Formula & Symmetry & System & Theory & Remark & Result & measured \\
\hline
zinc-blende AlN & - & -3% axial strain along [110] at fixed cross-section & r2SCAN+rVV10 & - & theoretical E$_{g}$ 3.7 eV & unstrained AlN (zinc blende, F-43m): band gap = 5.34 eV (indirect) \\
AgLi$_{2}$F$_{3}$ & Immm & - & DFT-r2SCAN & without LO-TO splitting & highest optical phonon frequency at Γ 445 cm^-1 & - \\
WP & P-6m2 & - & DFT-PBEsol & - & basal-plane ρ$_{e}$-ph at room temperature 11.86 μΩ cm; phonon-limited electrical resistivity ρ$_{c}$ at room temperature 7.080 μΩ cm; electron-phonon coupling constant λ 0.300; mean free path of electrons at room temperature 10.93 nm & WP (Pnma): electron–phonon coupling constant = 0.453 (single crystal, by McMillan's formula, McMillan formula); WP (orthorhombic MnP-type (B31), Pnma): resistivity = 40 μΩ cm (single crystal, 295 K, four-probe resistivity) \\
GaAgP$_{2}$Se$_{6}$ & C2 & - & HSE06+D3(BJ) & - & m$_{e}$* 0.23 mₑ & - \\
Ga$_{2}$ZrLuLa & I-4m2 & - & r2SCAN-L & - & theoretical E$_{g}$ 0.0 eV & - \\
BiIn$_{2}$SbS$_{6}$ & Pmn2$_{1}$ & - & DFT-r2SCAN & - & ΔE$_{f}$ -0.6 eV/atom & - \\
Zn$_{2}$Sr$_{2}$OSe$_{2}$F$_{2}$ & I4/mmm & - & DFT-HSE06 & - & theoretical E$_{g}$ 3.4 eV & - \\
Al$_{2}$CuRh & Fm-3m & - & DFT-PBEsol & - & C$_{44}$ 104.5 GPa; direction-averaged ω$_{p}$ 7.332 eV; ρ × λ (directional average) 8.117 10⁻¹⁶ Ω m²; polycrystalline Poisson's ratio ν (Hill average) 0.355 & - \\
ScGaN2 & P3m1 & -3% uniaxial strain along [1-100] & DFT-PBEsol & - & lowest zone-center optical phonon frequency (negative if imaginary) 137.5 cm^-1 & - \\
SnGe$_{3}$S$_{8}$ & C2/m & constrained to the SnPt$_{3}$S$_{8}$ lattice & HSE06+D3(BJ) & - & theoretical E$_{g}$ 0.6 eV & - \\
FeAuF6 & R-3 & - & r2SCAN+rVV10 & - & atomic volume 13 Å³ per atom & - \\
Au$_{4}$SrP$_{2}$ & R-3m & - & DFT-PBEsol & - & density of states within about 0.2 eV of the Fermi energy 0.229 states/eV per atom; Hill-averaged shear modulus G$_{H}$ 16.52 GPa; Hill Young's modulus E$_{H}$ 46.68 GPa; C$_{11}$ 139.9 GPa; C$_{12}$ 109.3 GPa; C$_{13}$ 57.20 GPa & - \\
ZrHfGe$_{2}$O$_{8}$ & I-4m2 & - & r2SCAN+D3(BJ) & - & m$_{e}$* 0.53 mₑ & - \\
SnPdF$_{6}$ & R-3 & -0.75% (0001) biaxial strain & mBEEF & - & density of states within about 0.2 eV of the Fermi energy 0.817 states/eV per atom; energy relative to the unstrained structure 0.442 meV/atom; average in-plane normal stress (+ tensile, − compressive) -0.098 GPa & - \\
OsY & P6$_{3}$/mmc & - & HSE03 & - & atomic volume 23 Å³ per atom & - \\
Cu$_{9}$Au$_{2}$Pt & P-3m1 & - & EAM (force field) & - & Hill-averaged shear modulus G$_{H}$ 31.91 GPa; Hill Young's modulus E$_{H}$ 86.53 GPa; C$_{11}$ 162.8 GPa; C$_{12}$ 76.23 GPa; C$_{13}$ 60.55 GPa; C$_{33}$ 179.3 GPa & - \\
Zn2SeTe & P-4m2 & +1% uniaxial strain along [001] & DFT-HSE06 & - & theoretical smallest direct gap 1.934 eV & unstrained ZnSe0.5Te0.5 (alloy, F-43m): band gap = 2.3 eV \\
Ga$_{4}$CO$_{4}$ & I-4 & +1.5% axial strain along [110] at fixed cross-section & DFT-PBEsol & - & energy relative to the unstrained structure 1.682 meV/atom; stress along the uniaxial loading direction (positive for tension) 2.757 GPa & - \\
MgAg2SnSe4 & I-42m & +0.5% biaxial strain in the (100) plane & DFT-HSE06 & without LO-TO splitting & highest optical phonon frequency at Γ 279 cm^-1 & - \\
Mn$_{2}$Au$_{3}$ & I4/mmm & - & PBEsol+DMFT & not the ground state & largest long-lived d-shell local moment in the paramagnetic state 3.835 μB; maximum instantaneous local moment of a d shell 3.928 μB & - \\
K$_{3}$H$_{2}$F & Immm & - & DFT-PBEsol & - & m$_{e}$* 0.68 mₑ & - \\
SnPbLa$_{2}$O$_{6}$ & R-3 & - & DFT-PBEsol & - & m$_{e}$* 0.97 mₑ & - \\
PbMg$_{2}$SiPAs$_{3}$ & P1 & - & TASK & - & theoretical E$_{g}$ 1.1 eV & - \\
AlGa$_{2}$CdLa & I-4m2 & - & DFT (LDA) & - & ΔE$_{f}$ -0.5 eV/atom & - \\